compound; symmetry; system; theory; remark; V/N [Å3/atom]; lab value
Al1 B2 Ga1 P4; Pm, No. 6; -2.4% equibiaxial strain in (100); PBE0; -; 15.3; -
Al2 Se4 Te1; I4/m, No. 87; uniaxial strain ε = -2% along [110]; LDA; -; 24.3; -
As1 Bi4 Ga3 In2; Imm2, No. 44; -; GGA-PBEsol; -; 32.1; -
As2 Bi1 Sc6 Se3; C2/m, No. 12; -; HSE; -; 21.3; -
Ag1 Cu2 Te4 V1; P-42m, No. 111; -; TM; -; 26.1; -
Cl2 Fr2 I3 Na3; Cm, No. 8; -; HSE; -; 39.9; -
chalcopyrite ZnSnAs2; I-42d; +1% biaxial strain in the (001) plane; HSE12s; -; 25.6; unstrained ZnSnAs2 (I-42d): volume 25.04 Å³/atom (diffraction)
HfTiIr2Ag2Ga2; P-4m2; -; HSE; -; 15.9; -
TiCu2Ga; P4/mmm; -; OFR2; -; 13.4; -
C2 Ta1 Zr1; P4mm, No. 99; -; BEEF-vdW; -; 12.1; -
marcasite-type RuN2; -; -; GGA-PBEsol; -; 8.8; -
CdMg2Se2Te; Cmc21; -; GGA-PBEsol; -; 28.8; -
Au1 Ga2 Zr1; P4/mmm, No. 123; external pressure of 1.5 GPa; SG4; -; 16.9; -
LaPtGe3; I4mm; +3% uniaxial strain along [001]; GGA-PBEsol; -; 20.1; -
B2 Fe3 Mn1; Fmm2, No. 42; -; BEEF-vdW; doubtful; 9.1; -
Ge1 Si2 Sn1; Fmm2, No. 42; uniaxial strain ε = +0.5% along [001]; GFN1-xTB (tight binding); -; 26.0; -
Nb3 Si8 Ti1; Cm, No. 8; -; MACE-MPA-0 (machine-learned potential); -; 14.8; -
Ag1 Pd8; I4/mmm, No. 139; -; HSE12s; -; 15.2; -
Be1 Te2 Zn1; P3m1, No. 156; -; r²SCAN; -; 25.6; -
Cd1 Pb1 S1 Se1; P3m1, No. 156; -; r²SCAN; -; 28.4; -
As3 Cd1 O6 Tl1; R3, No. 146; -; SevenNet-0 (machine-learned potential); -; 21.7; -
KLi2As; R-3m; -; r²SCAN; -; 23.5; -
Au2In3Sb; P-4m2; -; r2SCAN-L; -; 25.2; -
In3 La4 Pt1; Pmm2, No. 25; -; r2SCAN+rVV10; -; 30.4; -
V3Cr2W7; Immm; -; PET-OMAD-S (machine-learned potential); -; 14.2; -
Hf1 Ru2 Sc1; Immm, No. 71; -; vdW-DF2; -; 17.8; -
Br1 Cl1 I1 Li3; Cc, No. 9; -; PET-OMat-S+D3(BJ) (machine-learned potential); -; 24.4; -
Hg5 Mg1 Se4 Te2; P3m1, No. 156; -1% equibiaxial strain in (0001); LDA; -; 29.3; -
HfMo3; P4/mmm; -; HSE; -; 16.5; -
Zn1 Zr2; P63/mmc, No. 194; -; vdW-DF-cx; -; 19.4; -
Al1 F6 Y1; Fm-3m, No. 225; -; mBEEF; -; 15.7; -
La2 Mn1 Ru3; R-3m, No. 166; -; SevenNet-l3i5 (machine-learned potential); -; 18.8; -